Calculated properties

Q: What does r2SCAN give for L12 Zr$_3$Al (at 2 GPa)?
A: The electron-phonon resistivity at 300 K is 34.7 μΩ·cm.
Experiment gives Zr3Al (Pm-3m) at ambient pressure a resistivity of 93 μΩ cm (293 K).

Q: What does PBEsol give for D022 titanium trialuminide [I4/mmm] (at 6 GPa)?
A: The electron-phonon resistivity at 300 K is 8.6 μΩ·cm.
Measurements on TiAl3 (I4/mmm) find a resistivity of 20 μΩ cm (film, approximate value).

Q: What does r2SCAN give for tantalum [Im-3m]?
A: The electron-phonon resistivity at 300 K is 14.4 μΩ·cm.
Experiment gives it a resistivity of 13.5 μΩ cm (bulk).

Task: estimate the r2SCAN result for Ca3GeN [Pm-3m].
Answer: electron-phonon resistivity at 300 K 64.7 μΩ·cm

Task: estimate the PBEsol result for Ga3 Nb1 [I4/mmm] (-0.75% biaxial strain in the (001) plane).
Answer: electron-phonon resistivity at 300 K 22.1 μΩ·cm

Task: estimate the PBEsol result for C1 N1 Ti2 [R3m] (on the lattice of Hf2CN).
Answer: electron-phonon resistivity at 300 K 28.9 μΩ·cm

Q: What does PBEsol give for yttrium nickel borocarbide [I4/mmm] (-1% biaxial strain in the (001) plane)?
A: The electron-phonon resistivity at 300 K is 31.6 μΩ·cm.
Measurements on unstrained YNi2B2C (I4/mmm) find a resistivity of 36 μΩ cm (single crystal, 300 K).

Task: estimate the PBEsol result for B2 cobalt aluminide.
Answer: electron-phonon resistivity at 300 K 3.8 μΩ·cm
Experiment gives it a resistivity of 16.6 μΩ cm.

Q: What does PBEsol give for alpha-Ta2C [P-3m1] (-2.4% biaxial strain in the (0001) plane)?
A: The electron-phonon resistivity at 300 K is 13.7 μΩ·cm.
Measurements on unstrained Ta2C (P-3m1) find a resistivity of 49 μΩ cm (293 K).

Task: estimate the PBEsol result for Mo2 Zr1 [Fd-3m] (on the lattice of ZrZn2).
Answer: electron-phonon resistivity at 300 K 10.5 μΩ·cm

Task: estimate the PBEsol result for merenskyite (palladium ditelluride) (at 3 GPa).
Answer: electron-phonon resistivity at 300 K 14.1 μΩ·cm
In the lab, PdTe2 (P-3m1) at ambient pressure shows a resistivity of 23 μΩ cm (single crystal, 295 K, electrical transport).

Task: estimate the PBEsol result for Ti2CO [R-3m].
Answer: electron-phonon resistivity at 300 K 13.4 μΩ·cm